Calculated properties

* trigonal SrRu2O6 [P-31m], (11-20) surface, film thickness 10.5 Å: HSEsol (remark: doubtful: the run may have ended in a false, metastable or unconverged electronic or spin state) calculated band gap 0.00 eV [observed: bulk SrRu2O6 (P-31m): band gap 0.4 eV (single crystal, 10 K, Ru L3 RIXS)]
* AlInB4SbAs5 [Cm]: HSE06 hybrid DFT calculated band gap 0.00 eV
* monoclinic Hf3ZrNi4Ga2Bi2 [C2]: HSE06 hybrid DFT calculated band gap 0.54 eV
* orthorhombic BaCaSn [Pnma]: HISS calculated band gap 0.71 eV